- intermetallic FeRhPtAl in Pmmm, orthorhombic: DFT (PBEsol) unit-cell edge length a 3.384 angstrom, b-axis length 3.995 angstrom, unit-cell parameter c 3.996 angstrom, theoretical density 11.70 g/cm³, mean nearest-neighbour distance 2.618 angstrom, smallest first-neighbour distance of platinum 2.618 angstrom
- palladium nickel silicide PdNiSi₂ in Pmc2₁, orthorhombic, [001] axis strained uniaxially by +2%: DFT (PBEsol) unit-cell edge length a 3.322 angstrom, b-axis length 5.844 angstrom, unit-cell parameter c 5.453 angstrom, theoretical density 6.941 g/cm³, mean nearest-neighbour distance 2.330 angstrom, smallest first-neighbour distance of palladium 2.405 angstrom
- Co₃PtSiS₂ in R3̄m, rhombohedral, pressurized to 5 GPa: DFT (PBEsol) unit-cell edge length a 4.836 angstrom, unit-cell parameter c 13.14 angstrom, theoretical density 8.685 g/cm³, mean nearest-neighbour distance 2.250 angstrom, smallest first-neighbour distance of cobalt 2.147 angstrom, distance from Co to its farthest first-shell neighbor 2.147 angstrom
- Zr₂Ge₂TeO in P4mm, tetragonal, pressurized to 7.5 GPa: DFT (PBE) unit-cell edge length a 3.469 angstrom, unit-cell parameter c 8.845 angstrom, theoretical density 7.355 g/cm³, mean nearest-neighbour distance 2.588 angstrom, smallest first-neighbour distance of zirconium 2.491 angstrom, distance from Zr to its farthest first-shell neighbor 2.858 angstrom
- NbW3S7Se in P3m1, +2% uniaxial strain along [1-100]: PBE+D3(BJ) unit-cell edge length a 3.248 angstrom, unit-cell parameter c 24.18 angstrom, theoretical density 7.215 g/cm³, mean nearest-neighbour distance 2.432 angstrom, smallest first-neighbour distance of sulfur 2.408 angstrom, distance from S to its farthest first-shell neighbor 2.457 angstrom
- scandium manganese aluminum oxide ScMnAl₂O₆ in Pc, monoclinic: PBE+U unit-cell edge length a 5.371 angstrom, b-axis length 5.052 angstrom, unit-cell parameter c 7.470 angstrom, lattice angle β of the conventional cell 96.10 °
- GeSi₂O₆ in C2, monoclinic, (001) biaxial strain, ε = +1%: DFT (PBEsol) unit-cell edge length a 8.754 angstrom, b-axis length 4.980 angstrom, unit-cell parameter c 5.493 angstrom, theoretical density 3.118 g/cm³, mean nearest-neighbour distance 1.639 angstrom, smallest first-neighbour distance of germanium 1.740 angstrom
- CO₂ (carbon dioxide) in P6₂22, hexagonal, pressurized to 12 GPa: r2SCAN meta-GGA unit-cell edge length a 4.175 angstrom, unit-cell parameter c 4.586 angstrom, theoretical density 3.168 g/cm³, mean nearest-neighbour distance 1.368 angstrom, smallest first-neighbour distance of carbon 1.368 angstrom, distance from C to its farthest first-shell neighbor 1.368 angstrom; vs observed: CO2 (solid, Pa-3) at ambient pressure: density 1.53 g/cm³ (solid)
- TaMoS2Se2 in P3m1: PBE+D3(BJ) unit-cell edge length a 3.290 angstrom, unit-cell parameter c 12.35 angstrom, theoretical density 7.158 g/cm³, mean nearest-neighbour distance 2.476 angstrom, smallest first-neighbour distance of tantalum 2.448 angstrom, distance from Ta to its farthest first-shell neighbor 2.583 angstrom
- intermetallic PdRuCo₈ in P2/m, monoclinic, (010) biaxial strain, ε = -1%: DFT (PBEsol) unit-cell edge length a 6.095 angstrom, b-axis length 2.548 angstrom, unit-cell parameter c 7.391 angstrom, theoretical density 10.18 g/cm³, mean nearest-neighbour distance 2.419 angstrom, smallest first-neighbour distance of palladium 2.509 angstrom
- CdSc2O4 in I-4, at 4 GPa: DFT (PBEsol) unit-cell edge length a 4.847 angstrom, unit-cell parameter c 9.462 angstrom, theoretical density 3.978 g/cm³, mean nearest-neighbour distance 1.991 angstrom, mean bond length between the Sc site and its 4 nearest neighbours 1.962 angstrom
- scandium indium nitride Sc₂InN₃ in P3̄m1, trigonal: DFT (PBE) unit-cell edge length a 3.247 angstrom, unit-cell parameter c 7.848 angstrom, theoretical density 5.720 g/cm³, mean nearest-neighbour distance 2.267 angstrom, smallest first-neighbour distance of nitrogen 2.248 angstrom, distance from N to its farthest first-shell neighbor 2.331 angstrom
- intermetallic FePt₂Ni in Pmmm, orthorhombic, [001] axis strained uniaxially by +2.4%: DFT (PBEsol) unit-cell edge length a 2.676 angstrom, b-axis length 3.585 angstrom, unit-cell parameter c 5.514 angstrom, theoretical density 15.85 g/cm³, mean nearest-neighbour distance 2.624 angstrom, smallest first-neighbour distance of iron 2.633 angstrom; vs observed: unstrained FePt2Ni (ferronickelplatinum, P4/mmm): density 15.39 g/cm³ (calculated from X-ray cell)
- Ni₂TeSe₂O₈ in C2/c, monoclinic: PBE+U unit-cell edge length a 12.68 angstrom, b-axis length 5.274 angstrom, unit-cell parameter c 11.61 angstrom, lattice angle β of the conventional cell 100.2 °
- vanadium cobalt silicide VCoSi in Pnma, orthorhombic, (001) biaxial strain, ε = -3%: DFT (PBEsol) unit-cell edge length a 5.715 angstrom, b-axis length 3.414 angstrom, unit-cell parameter c 6.918 angstrom, theoretical density 6.788 g/cm³, mean nearest-neighbour distance 2.282 angstrom, smallest first-neighbour distance of cobalt 2.207 angstrom; vs observed: VCoSi (Pnma): a = 5.954, b = 3.596, c = 6.856 Å (293 K, diffraction, on the paper's own axes)
- ordered Ga₀.₅Al₀.₅P in P3m1, trigonal, pressurized to 1 GPa: DFT (PBEsol) unit-cell edge length a 3.830 angstrom, unit-cell parameter c 6.305 angstrom, theoretical density 3.290 g/cm³, mean nearest-neighbour distance 2.349 angstrom, smallest first-neighbour distance of phosphorus 2.348 angstrom, distance from P to its farthest first-shell neighbor 2.365 angstrom
- Cu₂MgSnS₄ (copper magnesium tin sulfide) in P3̄m1, trigonal, pressurized to 4 GPa: DFT (PBE) unit-cell edge length a 3.743 angstrom, unit-cell parameter c 14.03 angstrom, theoretical density 3.888 g/cm³, mean nearest-neighbour distance 2.215 angstrom, smallest first-neighbour distance of tin 2.622 angstrom, distance from Sn to its farthest first-shell neighbor 2.622 angstrom
- intermetallic RuFeNiAl in F4̄3m, cubic, [111] axis strained uniaxially by -0.8%: DFT (PBE) unit-cell edge length a 5.873 angstrom, theoretical density 7.956 g/cm³, mean nearest-neighbour distance 2.524 angstrom, smallest first-neighbour distance of aluminum 2.522 angstrom, distance from Al to its farthest first-shell neighbor 2.550 angstrom, avg. transverse strain εT 0.189 %
- ordered NbMoS₀.₅Se₃.₅ in P3m1, trigonal, [11̄00] axis strained uniaxially by +1.6%: PBE+D3(BJ) unit-cell edge length a 3.370 angstrom, unit-cell parameter c 24.96 angstrom, theoretical density 6.577 g/cm³, mean nearest-neighbour distance 2.537 angstrom, smallest first-neighbour distance of selenium 2.536 angstrom, distance from Se to its farthest first-shell neighbor 2.603 angstrom
- manganese cobalt germanide Mn₃CoGe₄ in R3, rhombohedral, pressurized to 4 GPa: DFT (PBE) unit-cell edge length a 6.634 angstrom, unit-cell parameter c 8.119 angstrom, theoretical density 8.280 g/cm³, mean nearest-neighbour distance 2.395 angstrom, mean bond length between the Co site and its 13 nearest neighbours 2.686 angstrom
- rock-salt tantalum monocarbide in Fm3̄m, cubic: DFT (PBEsol) unit-cell edge length a 4.445 angstrom, theoretical density 14.60 g/cm³, mean nearest-neighbour distance 2.222 angstrom; vs observed: a = 4.454 Å (NaCl type, powder, 300 K, X-ray diffraction), density 14.49 g/cm³ (NaCl type)
- iron cobalt boride Fe₃CoB₄ in Imm2, orthorhombic, [100] axis strained uniaxially by +1%: DFT (PBE) unit-cell edge length a 2.954 angstrom, b-axis length 2.932 angstrom, unit-cell parameter c 14.81 angstrom, theoretical density 6.983 g/cm³, mean nearest-neighbour distance 1.965 angstrom, smallest first-neighbour distance of boron 1.795 angstrom
- copper bismuth sulfide CuBiS₂ in Pnma, orthorhombic, [100] axis strained uniaxially by +1.5%: DFT (PBE) unit-cell edge length a 6.389 angstrom, b-axis length 3.953 angstrom, unit-cell parameter c 14.38 angstrom, theoretical density 6.158 g/cm³, mean nearest-neighbour distance 2.395 angstrom, smallest first-neighbour distance of bismuth 2.609 angstrom; vs observed: CuBiS2 (Pnma): a = 6.141, b = 3.919, c = 14.524 Å (powder X-ray diffraction with Si standard, on the paper's own axes); unstrained CuBiS2 (emplectite, Pnma): density 6.393 g/cm³ (calculated from cell, X-ray)
- Na₅H₇Se₄O₁₈ in P1̄, triclinic, (010) biaxial strain, ε = -1.2%: r2SCAN meta-GGA unit-cell edge length a 5.852 angstrom, b-axis length 7.281 angstrom, unit-cell parameter c 9.717 angstrom, theoretical density 3.089 g/cm³, mean nearest-neighbour distance 1.500 angstrom, smallest first-neighbour distance of sodium 2.263 angstrom; vs observed: Na5H7Se4O18 (P-1): a = 5.954 Å (diffraction, on the paper's own axes)